Computed values

crystal, space group, case, method, remark, result, observed
rhombohedral Sc₄IrCu₂Al, R3̄m, "Zn_{Cu}, 1/8 substitution", r²SCAN, -, unit-cell parameter a 4.628 Å; cell parameter along the c axis 22.80 Å; average nearest-neighbor distance at the 14-coordinate dopant site 3.045 Å; relative change in mean atomic volume 0.391 %, -
monoclinic ordered InP₀.₅As₀.₂₅Sb₀.₂₅, Cm, -, r²SCAN, -, unit-cell parameter a 7.484 Å; unit cell dimension b 4.323 Å; cell parameter along the c axis 28.48 Å, -
RuCo2GeSi2, P4mm, -, PBEsol, -, unit-cell parameter a 2.865 Å; cell parameter along the c axis 8.452 Å; crystallographic density D_x 8.323 g/cm³; ⟨d_NN⟩ 2.434 Å; shortest interatomic distance 2.399 Å, -
fluorite-type AuIn₂, -, "Mn_{Au}, 1/8 substitution", r²SCAN, "doubtful: a missing or small moment may come from starting with too little spin, or none", unit-cell parameter a 6.529 Å; average nearest-neighbor distance at the 8-coordinate dopant site 2.682 Å; relative change in mean atomic volume -1.696 %, -
L12 NbRu₃, -, -, r²SCAN, -, unit-cell parameter a 3.872 Å, -
orthorhombic ordered Sn₀.₁₂₅Ge₀.₆₂₅Si₀.₂₅, Amm2, "C_{Si}, 1/8 substitution", r²SCAN, -, unit-cell parameter a 3.994 Å; unit cell dimension b 8.048 Å; cell parameter along the c axis 11.34 Å; average nearest-neighbor distance at the 4-coordinate dopant site 2.147 Å; relative change in mean atomic volume -3.141 %, -
rhombohedral BaNiSe₂O₈, R3̄, "Br_{O} (3-fold site), 1/32 substitution", r²SCAN, -, unit-cell parameter a 5.110 Å; cell parameter along the c axis 23.29 Å; mean dopant–nearest-neighbour distance 2.421 Å; relative change in mean atomic volume 6.171 %, -
monoclinic ordered PbS₀.₇₅Se₀.₂₅, P2₁/m, -, HSE06, -, unit-cell parameter a 8.517 Å; unit cell dimension b 4.257 Å; cell parameter along the c axis 12.77 Å; crystallographic density D_x 7.637 g/cm³; ⟨d_NN⟩ 2.978 Å; interaxial angle β in the conventional cell 109.4 degrees, -
tetragonal Ti₈MnCu₃, P4/mmm, "Ni_{Cu} (site 1 of 2), 1/12 substitution", r²SCAN, -, unit-cell parameter a 2.948 Å; cell parameter along the c axis 20.66 Å; average nearest-neighbor distance at the 12-coordinate dopant site 2.754 Å; relative change in mean atomic volume -0.304 %, -
orthorhombic ordered In₀.₇₅Ga₀.₂₅As₀.₅Sb₀.₅, Pmm2, -, r²SCAN, -, unit-cell parameter a 4.386 Å; unit cell dimension b 8.829 Å; cell parameter along the c axis 6.243 Å, -
orthorhombic TaRhSi, Pnma, -, r²SCAN, -, unit-cell parameter a 6.381 Å; unit cell dimension b 3.742 Å; cell parameter along the c axis 7.297 Å, "a = 6.366, b = 3.747, c = 7.298 Å (on the paper's own axes)"
Fe₃Ir₈, -, "(100) surface slab, ~8 Å thick ({510} of the parent cubic lattice)", PBEsol, -, unit-cell parameter a 3.755 Å; unit cell dimension b 9.607 Å; ⟨d_NN⟩ 2.558 Å; thickness excluding van der Waals radii 7.403 Å, -
triclinic LiSnBr₃, P1̄, -, r²SCAN, -, unit-cell parameter a 4.347 Å; unit cell dimension b 7.245 Å; cell parameter along the c axis 10.21 Å, -
rhombohedral GaAl₆P₄As₃, R3m, -, r²SCAN, -, unit-cell parameter a 3.931 Å; cell parameter along the c axis 67.44 Å, -
YbOs2, P63/mmc, "Ca substituting for Yb, 1 in 12", r²SCAN, -, unit-cell parameter a 5.272 Å; cell parameter along the c axis 8.697 Å; average nearest-neighbor distance at the 16-coordinate dopant site 3.141 Å; relative change in mean atomic volume 0.131 %, -
trigonal Zr₃PtNiAuZn₃, P3, "Sc_{Zr}, 1/9 substitution", r²SCAN, -, unit-cell parameter a 7.142 Å; cell parameter along the c axis 3.458 Å; average nearest-neighbor distance at the 11-coordinate dopant site 2.917 Å; relative change in mean atomic volume -0.087 %, -